Computed values

tetragonal Ti4Zn [I4/mmm, no. 139] by r2SCAN+D3(BJ)-ATM -> calculated electronic band gap 0.00 eV
Cu2InGaTe4 [I-4], +1.5% biaxial strain in the (110) plane by r²SCAN -> calculated electronic band gap 0.43 eV [experiment: Cu2InGaTe4 (alloy, I-42d): band gap 1.27 eV (film, optical absorption)]
tetragonal Sc2Te [I4/mmm, no. 139], (001)-plane biaxial strain: +3% by LDA -> calculated electronic band gap 0.00 eV
tetragonal Nb4Co4Ga2BiSb [I-4, no. 82] by DD-r2SCANH -> calculated electronic band gap 1.24 eV
triclinic Cu2TlAlSe3S [P1, no. 1] by GGA-PBEsol (remark: doubtful: the gap is so narrow that the bands may be crossed or inverted) -> calculated electronic band gap 0.02 eV
tetragonal Ba2MnZn2Sb2O2 [I4/mmm, no. 139] by r2SCAN+SOC -> calculated electronic band gap 0.00 eV
tetragonal B2PAs [P-4m2, no. 115], sheared by +1.5% between the [100] and [001] axes by HSE -> calculated electronic band gap 1.74 eV
orthorhombic Ta2WVS8 [Pmm2, no. 25] by HISS -> calculated electronic band gap 0.00 eV
triclinic Cu2Al2TeSeS2 [P1, no. 1] by HSE -> calculated electronic band gap 2.36 eV
Zn5S3Se2 [R3m] by GGA-PBEsol -> calculated electronic band gap 1.42 eV
delafossite ScCuO2 [R-3m, no. 166], (11-20)-plane biaxial strain: +1.5% by vdW-DF3-opt1 -> calculated electronic band gap 2.16 eV [experiment: unstrained ScCuO2 (3-layer polytype, R-3m): optical gap 3.88 eV (powder, UV-vis absorption spectra)]
orthorhombic BiSbSe3 [Pmn21, no. 31] by DD-r2SCANH -> calculated electronic band gap 1.20 eV
monoclinic Cu2GeS3 by r²SCAN -> calculated electronic band gap 0.43 eV [experiment: band gap 1.59 eV (exciton photoluminescence)]
hexagonal TiSTe [P-6m2, no. 187] by r²SCAN -> calculated electronic band gap 0.00 eV
rhombohedral Li2TlAsI6 [R-3, no. 148], uniaxial strain ε = -1% along [0001] by DD-r2SCANH -> calculated electronic band gap 2.93 eV
monoclinic ZnV2Te4 [C2/m, no. 12] by HSE -> calculated electronic band gap 0.00 eV
tetragonal Ga3P2As [I-4m2, no. 119], (001)-plane biaxial strain: -3% by DD-r2SCANH -> calculated electronic band gap 1.82 eV
AgSbSn [Pmc21] by rev-vdW-DF2 -> calculated electronic band gap 0.00 eV
Sc2GaAlN4 [C2/m], at 2 GPa by HSE -> calculated electronic band gap 2.27 eV
trigonal W3Mo3Al2C4 [P-3m1, no. 164] by HSE -> calculated electronic band gap 0.00 eV
B2 IrAl, uniaxial strain ε = -2.25% along [001] by HSE -> calculated electronic band gap 0.00 eV
tetragonal SnSiO4 [I-4, no. 82], at a pressure of 10 GPa by HSE -> calculated electronic band gap 4.69 eV
tetragonal CaWO4 [I41/a, no. 88] by AM05 -> calculated electronic band gap 4.08 eV
CaPdAuZn [R3m] by GGA-PBEsol -> calculated electronic band gap 0.00 eV